K2LiAlF6 (P-3m1): theory against experiment

Volume
- calculated, r²SCAN: 12.2 Å³/atom
- calculated, r²SCAN0: 11.99 Å³/atom
- experiment: 12.52 Å³/atom (diffraction)